First-principles data

We ran r2SCAN on tetragonal Fe5Si2B (112) (I4/mcm, #140) and found that its specific surface energy is 1.99 J m-2.
We ran r2SCAN on trigonal MnCo2 (P-3m1, #164) and found that its E_f is -0.04 eV/atom.
We ran r2SCAN on orthorhombic Fe3Al2B2 (Cmmm, #65) and found that its incompressibility is 173 GPa.
We ran r2SCAN on tetragonal ScCu2 (112) (I4/mmm, #139) and found that its electron work function is 3.05 eV.
We ran r²SCAN+rVV10 on orthorhombic InGaTeS2 (Cmc2_1, #36) and found that its computed band gap E_g is 1.47 eV.
We ran r2SCAN on Ba10Gd3Y2Cu15O35 (Pmmm) and found that its mean atomic volume is 13.3 Å³/atom.
We ran r2SCAN on trigonal CaAl2Ge2 (P-3m1, #164) and found that its mass density is 3.69 g/cm3, its energy of cohesion is 3.89 eV/atom and its density of states at the Fermi level is 0.054 per eV per atom.
We ran r2SCAN on B2 YCu and found that its net spin moment is 0.00 μB per atom.
When trigonal BaCa2MgSi2O8 (P-3, #147) is calculated with r2SCAN, the net spin moment is 0.00 μB per atom.
We ran r²SCAN+rVV10 on InBi (Fm-3m) (no spin) and found that its E_f is 0.02 eV/atom.
When SbSiTe3 (R-3) is calculated with diffusion Monte Carlo on cohesion (with LDA's fixed nodes, against r²SCAN), the DMC correction to the cohesive energy is 0.06 eV/atom.
When tetragonal Rh2FeSn (I4/mmm, #139) is calculated with r2SCAN, the net spin moment is 1.03 μB per atom. When it is measured, the saturation moment per atom is 0.925 μB.
We ran a learned potential, quasi-harmonic to first order, on a structure that the potential relaxed and DFT didn't on ZnSe and found that its thermal expansion coefficient along the c axis at 300 K from a machine-learned potential is 6.8 ppm/°C. Measurements on it find a linear thermal expansion coefficient of 7 10⁻⁶/K (cubic).
When Mn13Fe2 (P-1) is calculated with r2SCAN, the shear modulus G is 60 GPa and the Young's modulus of elasticity is 146 GPa.
We ran r2SCAN on monoclinic K6Si2OS6 (P2_1/c, #14) and found that its E_f is -1.55 eV/atom.
When orthorhombic AgInTeSe (I2_12_12_1, #24) is calculated with HSE06, the computed band gap E_g is 0.94 eV.
We ran HSE06 on GaAlN2 (P3m1) and found that its computed direct gap E_g^dir is 4.21 eV.
When the (101) surface of Cs5AgO2Te (P4/mmm) is calculated with r2SCAN, the valence band maximum below the vacuum level is 2.01 eV.
We ran r²SCAN+rVV10 on orthorhombic Cd4OS3 (210) (Pmn2_1, #31) and found that its specific surface energy is 0.60 J m-2.
We ran HSE06 on double perovskite Ba2NiWO6 and found that its computed band gap E_g is 4.51 eV. Experiment gives it a band gap of 3.2 eV (powder, UV-visible diffuse reflectance).
We ran r2SCAN on Sc4TiNi5 (Cmmm) and found that its mean atomic volume is 15.2 Å³/atom.
When rhombohedral Ca2NBr (R-3m, #166) is calculated with HSE06, the computed direct gap E_g^dir is 3.55 eV.
When NiAs-type MnAs is calculated with r2SCAN, the net spin moment is 1.83 μB per atom. Measurements on it find a saturation moment per atom of 1.7 μB (NiAs type).
We ran r²SCAN+rVV10 on orthorhombic GaAsSe (Pnma, #62) and found that its incompressibility is 24 GPa.
We ran r2SCAN on cubic KBa4B3N6 (Im-3m, #229) and found that its shear modulus G is 31 GPa and its Young's modulus of elasticity is 80 GPa.
We ran r2SCAN on orthorhombic Mn3B (Pnma, #62) and found that its mean atomic volume is 10.8 Å³/atom.
We ran r²SCAN+U on layered perovskite Sr2VO4 and found that its net spin moment is 0.00 μB per atom.
When La2MgNiO6 (R-3) is calculated with a learned potential, at 300 K with vibrations, on a structure that the potential relaxed and DFT didn't, the volume at 300 K from a machine-learned potential including vibrational effects is 11.41 Å³/atom.
We ran r2SCAN on the (211) surface of MgCdGe2P4 (I-4) and found that its specific surface energy is 0.86 J m-2.
When trigonal La4Se2Br3 (P-3m1, #164) is calculated with r²SCAN+rVV10, the E_f is -2.04 eV/atom.
When orthorhombic BaCuScS3 (Cmcm, #63) is calculated with r2SCAN, the incompressibility is 65 GPa.
We ran r²SCAN+rVV10 on hexagonal CsTaTe3 (P6_3/mmc, #194) and found that its mean atomic volume is 35.6 Å³/atom.